Simulation summary

With LDA, we obtain for As₃SeS₂Cl₃ (P1) (P1 chemical order, 53% hetero-pairs) (remark: doubtful) an orientationally averaged effective hole mass (harmonic average) of 1.028 m_0.
Calculations on Li₂ReBr₆ (P3̄1m) with rVV10 (remark: not the ground state; doubtful) yield an orientationally averaged effective hole mass (harmonic average) of 1.463 m_0.
With mBJ, we obtain for MnGeO₂ (Cmc2₁) ((010) in-plane biaxial strain of +2%) (remark: doubtful) an orientationally averaged effective hole mass (harmonic average) of 2.251 m_0.
With AM05, we obtain for titanium orthosilicate (Cmmm) an orientationally averaged effective hole mass (harmonic average) of 1.720 m_0, an arithmetic mean of the Voigt and Reuss shear moduli of 144.9 GPa, a Young's modulus (Voigt–Reuss–Hill average) of 365.1 GPa, a ν_VRH of 0.260 and a longitudinal acoustic velocity (polycrystalline average) of 10.27 km s⁻¹.
With r²SCAN, we obtain for NaAgI6 (P-1) (+1.5% biaxial strain in the (001) plane) (remark: doubtful) an orientationally averaged effective hole mass (harmonic average) of 0.390 m_0.
Calculations on KNaMnH₆ (P4/nmm) with rMGGAC (remark: doubtful) yield an orientationally averaged effective hole mass (harmonic average) of 2.241 m_0.
Calculations on Ba2CoZnO2S2 (P3m1) (+3.6% biaxial strain in the (0001) plane, other dimensions held) with GGA-PBEsol yield an orientationally averaged effective hole mass (harmonic average) of 1.694 m_0, a max. atomic spin moment m_s of 2.342 μB, a ΔE vs. the undeformed cell of 22.40 meV atom⁻¹ and a half-trace of the in-plane stress tensor (compression negative) of 4.686 GPa.
With r2SCAN-L, we obtain for Li₂CaPbCl₆ (R3) (+3% uniaxial strain parallel to [0001]) (remark: doubtful) an orientationally averaged effective hole mass (harmonic average) of 2.837 m_0.
Calculations on carbon disulfide (P4₂/mnm) with mBEEF (remark: doubtful) yield an orientationally averaged effective hole mass (harmonic average) of 1.268 m_0.
Calculations on CdZnTe₂ (Pna2₁) (-1.2% uniaxial strain parallel to [001]) with GGA-PBEsol yield an orientationally averaged effective hole mass (harmonic average) of 0.185 m_0, a ΔE vs. the undeformed cell of 1.045 meV atom⁻¹ and a uniaxial stress (tension positive) of -0.848 GPa.
With r²SCAN, we obtain for BaScGeF (P4/nmm) (remark: doubtful) an orientationally averaged effective hole mass (harmonic average) of 1.125 m_0.
With r²SCAN, we obtain for MgAl₂GeO₆ (R3) an orientationally averaged effective hole mass (harmonic average) of 2.159 m_0.
Calculations on baddeleyite-type TaNO with HSE06 (remark: doubtful) yield an orientationally averaged effective hole mass (harmonic average) of 1.190 m_0.
Calculations on LiCa₂AgCl₆ (R3) (under biaxial strain of +2% in the (0001) plane, other dimensions fixed) with optPBE-vdW yield an orientationally averaged effective hole mass (harmonic average) of 3.162 m_0, a ΔE vs. the undeformed cell of 3.227 meV atom⁻¹ and a half-trace of the in-plane stress tensor (compression negative) of 1.114 GPa.
With mBEEF, we obtain for wurtzite-derived Mg₂PN₃ ((100) in-plane biaxial strain of +2.4%) an orientationally averaged effective hole mass (harmonic average) of 1.225 m_0.
With LDA, we obtain for C4H6 (C2/m) (-1.5% biaxial strain in the (001) plane) (remark: doubtful) an orientationally averaged effective hole mass (harmonic average) of 1.097 m_0.
Calculations on LuBiC₃N₆ (R3) (under biaxial strain of +2% in the (0001) plane, other dimensions fixed) with GGA-PBEsol yield an orientationally averaged effective hole mass (harmonic average) of 1.437 m_0, a ΔE vs. the undeformed cell of 4.263 meV atom⁻¹ and a half-trace of the in-plane stress tensor (compression negative) of 2.272 GPa.
Calculations on GaSeBr₇ (Pc) (+2% uniaxial deformation along [100], cell otherwise fixed) with r2SCAN+D3(BJ) (remark: doubtful) yield an orientationally averaged effective hole mass (harmonic average) of 4.024 m_0.
Calculations on Al₅PSb₄ (R3m) ((0001) in-plane biaxial strain of +0.5%) with r2SCAN+rVV10 yield an orientationally averaged effective hole mass (harmonic average) of 0.227 m_0.
With r2SCAN+rVV10, we obtain for Hf₃PtS₆Se₂ (P3m1) an orientationally averaged effective hole mass (harmonic average) of 2.001 m_0.
With GGA-PBEsol, we obtain for NbVO₅ (P4/nmm) (+2% uniaxial strain parallel to [001]) an orientationally averaged effective hole mass (harmonic average) of 2.115 m_0.
Calculations on Zn4ScAlO7 (P63/mmc) with GGA-PBEsol yield an orientationally averaged effective hole mass (harmonic average) of 1.178 m_0.
Calculations on CsZnAs₃O₆ (R3) with GGA-PBEsol (remark: doubtful) yield an orientationally averaged effective hole mass (harmonic average) of 1.294 m_0.
Calculations on wurtzite indium phosphide (P6₃mc) (strained +0.75% in shear between [0001] and [11̄00]) with r2SCAN+D3(BJ) yield an orientationally averaged effective hole mass (harmonic average) of 0.207 m_0. In the lab, InP (P63mc) shows a hole mass of 0.25 m_e (nanostructure, in the basal plane, magneto-photoluminescence up to 29 T).